1. intermetallic AgAu$_2$ in Cmcm, no. 63, (001) biaxial strain, ε = +0.5%: GGA-PBE a 4.193 angstrom, b-axis length 12.43 angstrom, unit-cell parameter c 4.127 angstrom, crystal density 15.50 g cm⁻³, mean nearest-neighbour (NN) spacing 2.920 angstrom, smallest first-neighbour distance of silver 2.926 angstrom
2. manganese ruthenium platinum carbide (Mn$_6$RuPtC$_2$) in P4/mmm, no. 123: GGA-PBEsol (remark: doubtful) a 3.751 angstrom, unit-cell parameter c 7.724 angstrom, crystal density 9.928 g cm⁻³, mean nearest-neighbour (NN) spacing 2.039 angstrom
3. Ti$_4$CN$_3$ in Pmmm, no. 47, at 12 GPa: GGA-PBEsol a 2.950 angstrom, b-axis length 4.170 angstrom, unit-cell parameter c 11.81 angstrom, crystal density 5.613 g cm⁻³, mean nearest-neighbour (NN) spacing 2.079 angstrom, smallest first-neighbour distance of carbon 2.073 angstrom
4. gallium aluminum nitride (Ga$_2$AlN$_3$) in P3m1, no. 156: LDA a 3.130 angstrom, unit-cell parameter c 15.24 angstrom, crystal density 5.352 g cm⁻³, mean nearest-neighbour (NN) spacing 1.902 angstrom, smallest first-neighbour distance of gallium 1.917 angstrom, distance from gallium to the furthest atom in its first coordination sphere 1.941 angstrom
5. WMo3Te8 in Pmm2: rev-vdW-DF2 a 3.544 angstrom, b-axis length 14.16 angstrom, unit-cell parameter c 6.139 angstrom, crystal density 8.041 g cm⁻³, mean nearest-neighbour (NN) spacing 2.734 angstrom, smallest first-neighbour distance of tellurium 2.733 angstrom
6. ordered Fe$_2$Ga$_{0.5}$Al$_{0.5}$B$_2$ in Cmmm, no. 65, ferromagnetically ordered: GGA-PBE a 2.930 angstrom, b-axis length 11.01 angstrom, unit-cell parameter c 5.724 angstrom, crystal density 6.533 g cm⁻³, mean nearest-neighbour (NN) spacing 2.010 angstrom
7. intermetallic PtNi$_3$Al$_4$ in Pm, no. 6, uniaxially strained by +3% along [010]: GGA-PBEsol a 5.032 angstrom, b-axis length 4.042 angstrom, unit-cell parameter c 5.256 angstrom, crystal density 7.743 g cm⁻³, mean nearest-neighbour (NN) spacing 2.433 angstrom, smallest first-neighbour distance of aluminum 2.398 angstrom
8. intermetallic Fe$_6$Co$_6$PtNi in P4mm, no. 99: GGA-PBE a 2.853 angstrom, unit-cell parameter c 20.29 angstrom, crystal density 9.477 g cm⁻³, mean nearest-neighbour (NN) spacing 2.455 angstrom, smallest first-neighbour distance of nickel 2.467 angstrom, distance from nickel to the furthest atom in its first coordination sphere 2.475 angstrom
9. BiSbTe$_3$ in R3m, no. 160, uniaxially strained by +0.75% along [1$\bar{1}$00]: PBE+D3(BJ) a 4.345 angstrom, unit-cell parameter c 29.88 angstrom, crystal density 7.312 g cm⁻³, mean nearest-neighbour (NN) spacing 3.059 angstrom, smallest first-neighbour distance of tellurium 3.008 angstrom, distance from tellurium to the furthest atom in its first coordination sphere 3.231 angstrom
10. sodium manganese hydride (NaMnH$_3$) in Pm$\bar{3}$m, no. 221, (111) biaxial strain, ε = +1.5%: GGA-PBEsol (remark: not the ground state) a 3.720 angstrom, crystal density 2.613 g cm⁻³, mean nearest-neighbour (NN) spacing 2.010 angstrom, smallest first-neighbour distance of hydrogen 1.860 angstrom, distance from hydrogen to the furthest atom in its first coordination sphere 1.860 angstrom, lattice strain perpendicular to the (111) planes -0.824 %
11. potassium scandium hafnium oxide (KScHf$_2$O$_6$) in Amm2, no. 38, at 8 GPa: GGA-PBEsol a 8.041 angstrom, b-axis length 5.564 angstrom, unit-cell parameter c 5.765 angstrom, crystal density 6.915 g cm⁻³, mean nearest-neighbour (NN) spacing 2.063 angstrom, average Sc-site bond length (12 nearest neighbors) 2.698 angstrom
12. barium strontium titanium oxide (Ba$_2$SrTi$_3$O$_9$) in Cm, no. 8, (001) biaxial strain, ε = -0.5%: r²SCAN a 9.729 angstrom, b-axis length 5.599 angstrom, unit-cell parameter c 6.903 angstrom, crystal density 5.740 g cm⁻³, mean nearest-neighbour (NN) spacing 2.074 angstrom, smallest first-neighbour distance of strontium 2.717 angstrom
13. tin platinum selenide (SnPt$_2$Se$_6$) in P$\bar{3}$m1, no. 164: PBE+D3(BJ) a 3.796 angstrom, unit-cell parameter c 15.61 angstrom, crystal density 8.380 g cm⁻³, mean nearest-neighbour (NN) spacing 2.594 angstrom, smallest first-neighbour distance of platinum 2.527 angstrom, distance from platinum to the furthest atom in its first coordination sphere 2.535 angstrom
14. Pb2SnS3 in P-3m1: GGA-PBE a 4.212 angstrom, unit-cell parameter c 10.32 angstrom, crystal density 6.592 g cm⁻³, mean nearest-neighbour (NN) spacing 2.967 angstrom
15. tungsten platinum sulfide (WPtS$_4$) in P$\bar{6}$m2, no. 187, (0001) biaxial strain, ε = -1%: PBE+D3(BJ) a 3.213 angstrom, unit-cell parameter c 11.95 angstrom, crystal density 7.880 g cm⁻³, mean nearest-neighbour (NN) spacing 2.418 angstrom, smallest first-neighbour distance of tungsten 2.421 angstrom, distance from tungsten to the furthest atom in its first coordination sphere 2.421 angstrom
16. CuAu-ordered Ga$_{0.5}$Al$_{0.5}$N: GGA-PBE a 3.169 angstrom, unit-cell parameter c 4.466 angstrom, crystal density 4.617 g cm⁻³, mean nearest-neighbour (NN) spacing 1.924 angstrom
17. HfZrRe2Si2 in Amm2, -2.25% uniaxial strain along [100]: GGA-PBE a 6.682 angstrom, b-axis length 12.16 angstrom, unit-cell parameter c 7.023 angstrom, crystal density 12.19 g cm⁻³, mean nearest-neighbour (NN) spacing 2.586 angstrom, smallest first-neighbour distance of zirconium 2.712 angstrom
18. MoVS$_2$Te$_2$ in P3m1, no. 156: PBE+D3(BJ) a 3.328 angstrom, unit-cell parameter c 12.75 angstrom, crystal density 6.329 g cm⁻³, mean nearest-neighbour (NN) spacing 2.485 angstrom
19. Si3Ge5 in Pmm2, -0.75% biaxial strain in the (100) plane: r²SCAN a 3.960 angstrom, b-axis length 7.833 angstrom, unit-cell parameter c 5.525 angstrom, crystal density 4.335 g cm⁻³, mean nearest-neighbour (NN) spacing 2.385 angstrom, smallest first-neighbour distance of germanium 2.400 angstrom
20. calcium copper phosphide (CaCuP) in P6$_3$/mmc, no. 194, (0001) biaxial strain, ε = -0.5%: r²SCAN a 3.994 angstrom, unit-cell parameter c 7.930 angstrom, crystal density 4.080 g cm⁻³, mean nearest-neighbour (NN) spacing 2.551 angstrom, smallest first-neighbour distance of calcium 3.041 angstrom, distance from calcium to the furthest atom in its first coordination sphere 3.041 angstrom [lab value: unstrained CaCuP (P63/mmc): a = 4.056, c = 7.805 Å (powder XRD)]
21. NiSBr, two-dimensional structure: LDA a 3.308 angstrom, b-axis length 4.540 angstrom, mean nearest-neighbour (NN) spacing 2.258 angstrom, thickness between the outermost atoms 5.272 angstrom
22. Zr3GeO8 in I-42m: GGA-PBE a 5.046 angstrom, unit-cell parameter c 10.58 angstrom, crystal density 5.845 g cm⁻³, mean nearest-neighbour (NN) spacing 1.958 angstrom [lab value: a = 5.005, c = 10.452 Å (diffraction)]
23. In$_4$Ga$_2$Sb$_3$As$_3$ in P$\bar{4}$m2, no. 115, uniaxially strained by +1% along [110]: GGA-PBE a 4.446 angstrom, unit-cell parameter c 18.82 angstrom, crystal density 5.306 g cm⁻³, mean nearest-neighbour (NN) spacing 2.673 angstrom, smallest first-neighbour distance of antimony 2.693 angstrom, distance from antimony to the furthest atom in its first coordination sphere 2.830 angstrom
24. intermetallic Er$_2$V$_9$Co$_3$ in Cmcm, no. 63: GGA-PBE a 12.46 angstrom, b-axis length 7.589 angstrom, unit-cell parameter c 8.835 angstrom
25. NbWTe4 in No. 31: PBE+D3(BJ) a 3.503 angstrom, b-axis length 6.465 angstrom, unit-cell parameter c 13.16 angstrom, crystal density 8.768 g cm⁻³, mean nearest-neighbour (NN) spacing 2.758 angstrom, smallest first-neighbour distance of niobium 2.753 angstrom
26. ordered Al$_{0.5}$Ga$_{0.5}$F$_3$ in R$\bar{3}$, no. 148, (0001) biaxial strain, ε = +2.25%: GGA-PBE a 5.181 angstrom, unit-cell parameter c 12.83 angstrom, crystal density 3.518 g cm⁻³, mean nearest-neighbour (NN) spacing 1.841 angstrom, smallest first-neighbour distance of aluminum 1.830 angstrom, distance from aluminum to the furthest atom in its first coordination sphere 1.830 angstrom
27. ordered Mg$_{0.5}$Zn$_{0.5}$SiN$_2$ in Pc, no. 7, at 5 GPa: GGA-PBEsol a 4.971 angstrom, b-axis length 5.209 angstrom, unit-cell parameter c 8.017 angstrom, crystal density 4.110 g cm⁻³, mean nearest-neighbour (NN) spacing 1.807 angstrom, smallest first-neighbour distance of nitrogen 1.726 angstrom
28. cadmium telluride (CdTe), (111) biaxial strain, ε = +3%: GGA-PBEsol a 6.550 angstrom, crystal density 5.684 g cm⁻³, mean nearest-neighbour (NN) spacing 2.811 angstrom, smallest first-neighbour distance of tellurium 2.811 angstrom, distance from tellurium to the furthest atom in its first coordination sphere 2.846 angstrom, lattice strain perpendicular to the (111) planes -2.384 % [lab value: unstrained CdTe (cubic, F-43m): density 5.85 g/cm³; unstrained CdTe (β, cubic, F-43m): a = 6.48 Å]
29. Ni$_6$BSi$_2$ in P$\bar{6}$2m, no. 189: GGA-PBE a 6.128 angstrom, unit-cell parameter c 2.861 angstrom, crystal density 7.479 g cm⁻³, mean nearest-neighbour (NN) spacing 2.237 angstrom, smallest first-neighbour distance of nickel 2.071 angstrom, distance from nickel to the furthest atom in its first coordination sphere 2.861 angstrom [lab value: a = 6.105, c = 2.875 Å (Fe2P type (C22))]
30. WHf2SiO8 in Pm, at 3 GPa: r²SCAN a 4.665 angstrom, b-axis length 2.981 angstrom, unit-cell parameter c 9.356 angstrom, crystal density 8.895 g cm⁻³, mean nearest-neighbour (NN) spacing 1.916 angstrom, smallest first-neighbour distance of tungsten 1.939 angstrom
31. WVSeTe$_3$ in P3m1, no. 156, (0001) biaxial strain, ε = +1.2%: rev-vdW-DF2 a 3.528 angstrom, unit-cell parameter c 13.59 angstrom, crystal density 7.895 g cm⁻³, mean nearest-neighbour (NN) spacing 2.665 angstrom, smallest first-neighbour distance of selenium 2.582 angstrom, distance from selenium to the furthest atom in its first coordination sphere 2.582 angstrom
32. SiO$_2$ in Pna2$_1$, no. 33: GGA-PBEsol a 5.103 angstrom, unit-cell parameter c 5.059 angstrom, crystal density 2.187 g cm⁻³, mean nearest-neighbour (NN) spacing 1.620 angstrom, smallest first-neighbour distance of oxygen 1.619 angstrom, distance from oxygen to the furthest atom in its first coordination sphere 1.621 angstrom [lab value: SiO2 (amorphous, fused quartz): density 2200 kg/m³, or 2.2 g/cm³ (298 K)]